According to DFT (PBEsol), CsRbMgFeH6 [#156] has a compression modulus of 22 GPa.
According to PBEsol+D3(BJ), MgHg7S4Se4 [P3m1] has a computed E_gap of 0.00 eV.
According to r2SCAN meta-GGA, ordered MnSe0.5Te0.5 [#59] (remark: not the ground state) has an a-axis lattice constant of 3.992 Å, a unit-cell parameter b of 5.707 Å, a c of 8.038 Å, a ρ of 5.738 g cm⁻³, a mean distance to the closest neighbouring atom of 2.760 Å and a shortest Mn–X distance (X in the first shell) of 2.715 Å.
At the MVS level, bcc Ar shows a computed E_gap of 10.35 eV. In experiments on Ar (solid), the band gap is 14.15 eV (20 K, from exciton series limit, vacuum ultraviolet reflectance).
According to DFT (PBEsol), YLuTi2O7 [#5] has a ΔH_f of -3.37 eV/atom.
According to DFT (PBEsol), wolframite-type MnMoO4 [P2/c] (remark: not the ground state) has a largest single-site spin moment (m_max) of 4.148 Bohr magnetons.
According to rVV10, C8H9FN2O3 [P-1] has a cell volume per atom of 8.9 A^3/atom.
At the DFT (PBEsol) level, SnMn2SeS2 [#12] (remark: not the ground state; without LO-TO splitting) shows a maximum zone-center phonon frequency (no LO-TO splitting) of 338 cm^-1.
According to MACE-MPA-0 (machine-learned potential), ordered Hf0.25Ti0.75S2 [#12] (remark: doubtful: it relaxed to a cell whose proportions differ from the given one's by over 8%) has a compression modulus of 78 GPa.
According to r2SCAN meta-GGA, Ag7Zn3 [#12] ((001) in-plane biaxial strain of -1%) has an a-axis lattice constant of 9.455 Å, a unit-cell parameter b of 2.854 Å, a c of 12.23 Å, a ρ of 9.741 g cm⁻³, a mean distance to the closest neighbouring atom of 2.760 Å and a shortest Ag–X distance (X in the first shell) of 2.711 Å.
According to HSE06 hybrid DFT, GaAl7P2As6 [#6] ((100) in-plane biaxial strain of -1%) has a computed E_gap of 2.02 eV.
At the DFT (PBEsol) level, Mg6FeS6O2 [I4/mmm] shows a ΔH_f of -1.34 eV/atom.
According to r2SCAN+rVV10, C14H8N2 [P21] (remark: doubtful: this method may have relaxed the cell to another structure than the given one) has a conduction-band effective mass of 2.25 mₑ.
At the SevenNet-0 (machine-learned potential) level, ScNiGa5 [#123] shows a C44 of 5.34 GPa, a polycrystalline Poisson's ratio ν (Hill average) of 0.426, a polycrystalline longitudinal elastic wave velocity v_l of 3.667 km/s, an isotropic aggregate V_S of 1.315 km/s and a θ_D from the mean sound velocity of 174.3 K.
According to BEEF-vdW, MgAgP [#129] has a computed E_gap of 0.00 eV.
According to DFT (PBEsol), Pu2SOF2 [#115] has an a-axis lattice constant of 4.103 Å, a c of 5.917 Å, a ρ of 9.574 g cm⁻³ and a mean distance to the closest neighbouring atom of 2.498 Å.
At the HSE06 hybrid DFT level, PtNi7 [#187] shows a DOS within ~0.2 eV of E_F of 0.407 states/eV per atom, a spin polarisation in the vicinity of the Fermi level of -50.13 % and a largest single-site spin moment (m_max) of 0.927 Bohr magnetons.
At the DFT (PBEsol) level, ScYAl2O6 [P-3m1] (remark: without LO-TO splitting) shows a maximum zone-center phonon frequency (no LO-TO splitting) of 814 cm^-1.
At the r2SCAN0 level, B4NP2As [#156] (external pressure of 2.5 GPa) shows a computed E_gap of 1.41 eV.
At the vdW-DF3-opt1 level, Ti2AlN MAX phase ((11-20) in-plane biaxial strain of +1.5%) shows a computed E_gap of 0.00 eV. In experiments on unstrained Ti2AlN (MAX phase, P63/mmc), the band gap is 0 eV (a metal, no gap).
According to PET-OMat-S+D3(BJ) (machine-learned potential), GdF3 [#176] has a G_H of 26.84 GPa, a VRH Young's modulus of 70.31 GPa, a C11 of 75.81 GPa, a C12 of 52.17 GPa, a C13 of 39.82 GPa and a C33 of 155.0 GPa.
According to HSE06 hybrid DFT, Mn5B2 [#15] (using the Mn5C2 cell parameters) has a computed E_gap of 0.00 eV.
According to SevenNet-0 (machine-learned potential), ZrTiVN3 [#164] (P-3m1 chemical order, 33% hetero-pairs) has a cell volume per atom of 10.3 A^3/atom.
At the HSE06+D3 level, Sc2CI2 [#164] ((0001) in-plane biaxial strain of -1.5%, no out-of-plane cell relaxation) shows a computed E_gap of 0.49 eV.
According to PET-OMat-S (machine-learned potential), beta-CuCNS [R3m] (-3% biaxial strain in the (10-10) plane) has an E_strained − E_unstrained of 13.13 meV/atom and a ⟨σ_∥⟩ (tension positive) of -4.010 GPa.
According to r2SCAN+D3(BJ), ZrTeFI [P1] has a relative energy vs. the R3m ordering with 40% heteroatomic pairs of 11.93 meV/atom.
According to HSE06 hybrid DFT, MoRuIrO6 [#156] ((0001) in-plane biaxial strain of -3.6%) (remark: doubtful: the cells may be in different spin or electronic states, so their differences needn't come from the stated change) has a total magnetic moment per atom of 0.11 Bohr magnetons per atom.
According to r2SCAN meta-GGA, Sr4GeSeBr2 [#10] (using the Sr4GeSeI2 cell parameters) has a mean distance to the closest neighbouring atom of 3.192 Å and a mean distance d_avg of the 6 nearest atoms from the Br site of 3.537 Å.
At the DFT (PBEsol) level, CrB-type WB shows a cell volume per atom of 10.3 A^3/atom. In experiments on WB (I41/amd), the volume is 10.27 Å³/atom (diffraction).
At the PET-OMat-S (machine-learned potential) level, InAl2BSb4 [#115] shows a ΔH_f of 0.13 eV/atom.
At the HSE06 hybrid DFT level, In3Ga5P6As2 [#160] shows a computed E_gap of 1.10 eV.
According to r2SCAN meta-GGA, Nb2W3Pt [#65] has a DOS within ~0.2 eV of E_F of 0.961 states/eV per atom.